crystal & symmetry & system & theory & volume [Å³/atom] & measured \\
\hline
β-Al2TiO5 & Cmcm & +1.2% uniaxial strain along [010] & r2SCAN & 10 & - \\
CaTiF6 & Fm-3m & +2% uniaxial strain along [110] & LDA & 17 & unstrained CaTiF6 (R-3m): volume 16.99 Å³/atom (diffraction) \\
orthorhombic Y-Ir-Cu compound Y2Ir2Cu & Immm & [010] axis strained uniaxially by -4.5% & HSE06 & 19 & - \\
orthorhombic ZrNbNiSi3 (zirconium niobium nickel silicide) & Amm2 & - & r2SCAN & 16 & - \\
tetragonal strontium aluminum tantalate & P4/mmm & - & MACE-MPA-0 (machine-learned potential) & 12 & - \\
orthorhombic scandium monogermanide & Cmcm & +0.8% (001) biaxial strain & PET-MAD-S 1.6 (machine-learned potential) & 19 & - \\
PbAlBHfSe6 & R3 & - & SCAN+rVV10 & 25 & - \\
orthorhombic Ba3Cu2O5 (barium copper oxide) & Immm & - & HISS & 16 & - \\